First-principles data

When Al3In2N2Sb3 (Cm) is calculated with DFT-PBEsol, the ΔEf is -0.15 eV/atom. When La2CoGa8 (P4/mmm) (-1% uniaxial strain along [100]) is calculated with optB88-vdW, the electronic density of states near the Fermi level (within about 0.4 eV) is 0.424 states/eV per atom. When trirutile LiNbO6W is calculated with hybrid DFT (HSE06), the theoretical min. direct gap is 3.999 eV and the median energy of optical excitations is 8.221 eV. When C2Cr3N2Ti5 (C2, #5) (using the Ti5Mo3C2N2 cell parameters) is calculated with N12, the electronic density of states near the Fermi level (within about 0.4 eV) is 0.863 states/eV per atom, the electron spin polarization in an energy window around EF is 8.66 % and the largest atomic spin magnetic moment is 1.359 Bohr magnetons. We ran DFT-PBEsol on LaMnNSi (P4/nmm, #129) (magnetic moments reversed on every other (110) plane) and found that its total magnetic moment per atom is 0.00 Bohr magnetons per atom. When Ag2CdGeTe4 (I-42m, #121) (uniaxially strained by -1.5% along [100]) is calculated with PET-OMAD-S (machine-learned potential), the volume per atom is 31.3 A^3/atom. When β-HgS is calculated with HSEsol, the theoretical min. direct gap is 0.288 eV. When HgS (F-43m) is measured, the optical gap is 0.54 eV (film, absorption edge from transmission and reflection). When CuIn2Pd3 (P3m1, #156) is calculated with BEEF-vdW (remark: doubtful: it includes the strain energy of another functional's geometry), the ΔEf is -0.10 eV/atom. When BaO2Zn (P3121, #152) (uniaxially strained by -1% along [0001]) is calculated with WC, the conduction-band effective mass is 0.35 mₑ. When AlGaSe3 (Cmc21, #36) is calculated with HSE06+D3(BJ), the theoretical E_gap is 2.62 eV. When Ag3BiSe4 (Amm2) is calculated with hybrid DFT (HSE06), the theoretical E_gap is 0.00 eV. When Ga2Se3 (Pnma, #62) is calculated with PBE0-1/3, the lowest photon energy hν with α ≥ 10 μm⁻¹ is 4.362 eV, the reflectance at 589 nm is 17.79 %, the n(589 nm) is 2.459, the Im(ñ) at 589 nm is 0.000, the n(193 nm) is 3.076 and the Im(ñ) at 193 nm is 1.347. Experimentally, Ga2Se3 (F-43m) has a refractive index of 2.7 (Wemple-DiDomenico fit to the index from reflectance below the gap). When Au2In2NiPd3 (Amm2, #38) is calculated with DFT-PBEsol, the electronic density of states near the Fermi level (within about 0.2 eV) is 0.329 states/eV per atom, the Voigt–Reuss–Hill shear modulus is 49.81 GPa, the Hill-averaged Young's modulus is 135.8 GPa, the Poisson's ratio (Hill) is 0.363, the longitudinal sound velocity vl (polycrystalline) is 4.202 km/s and the polycrystalline transverse sound velocity is 1.948 km/s. We ran DFT-PBEsol on Cr3Mo3Ge2 (R32) and found that its unit cell dimension a is 6.706 Å, its lattice parameter c is 8.185 Å, its theoretical density is 9.207 g/cm³ and its average nearest-neighbor distance is 2.425 Å. When ordered ZnS0.25Se0.75 (Amm2, #38) (uniaxially strained by -1% along [010]) is calculated with AM05, the conduction-band effective mass is 0.12 mₑ. We ran mBJ on C9H8ClNO3 (P-1, #2) (P = 1.5 GPa) (remark: doubtful) and found that its hole conductivity effective mass (directional harmonic mean) is 6.401 mₑ.